* simple cubic bismuth: rVV10 volume 35.6 Å³/atom; vs measured: Bi (R-3m): volume 35.38 Å³/atom (diffraction)
* LiNbO3-type lithium tantalate, +1.5% uniaxial strain along [11-20]: r2SCAN volume 10.6 Å³/atom; vs measured: unstrained LiTaO3 (R3c): volume 10.57 Å³/atom (293 K, diffraction)
* bcc aluminum, at 2 GPa: r2SCAN volume 15.7 Å³/atom; vs measured: Al (Fm-3m) at ambient pressure: volume 16.60 Å³/atom (diffraction)
* Cd2ZnTe3 (space group I-4m2, No. 119): r2SCAN volume 32.7 Å³/atom
* Rb3RuF6 (space group I4/mmm): MACE-MPA-0 (machine-learned potential) volume 20.9 Å³/atom
* ScOBiS2 (space group P4/nmm, No. 129): PBE+D3(BJ) volume 19.8 Å³/atom
* W2S3Se (space group P-6m2), P-6m2 order with 20% unlike pairs: GFN1-xTB (tight binding) (remark: doubtful: it relaxed to a cell whose proportions differ from the given one's by over 8%) volume 17.4 Å³/atom
* FeIr2Sn3 (space group Cmmm, No. 65): PBE volume 20.0 Å³/atom
* NaLiVO2 (space group Cm, No. 8), +1.5% uniaxial strain along [010]: MACE-MPA-0 (machine-learned potential) volume 13.9 Å³/atom
* Mg4GaSb (space group R-3m, No. 166): PBEsol volume 23.9 Å³/atom
* quartz-type boron phosphate (space group P3121, No. 152): PBE volume 10.0 Å³/atom; vs measured: volume 9.48 Å³/atom (diffraction)
* Ruddlesden–Popper Ba3Zr2O7: r2SCAN+rVV10 volume 15.9 Å³/atom
* PbSi5Ge6 (space group P3m1, No. 156), +2% uniaxial strain along [0001]: SevenNet-l3i5 (machine-learned potential) volume 23.8 Å³/atom
* titanium orthosilicate (TiSiO4) (space group Pmma, No. 51), +2.25% biaxial strain in the (001) plane: PET-OMat-S (machine-learned potential) volume 21.0 Å³/atom
* InGaBiF (space group P63mc): vdW-DF-cx (remark: doubtful: it relaxed to a cell whose proportions differ from the given one's by over 8%) volume 27.3 Å³/atom
* WMo2S6 (space group Cm, No. 8), -1.5% uniaxial strain along [010]: PBE+D3(BJ) volume 17.1 Å³/atom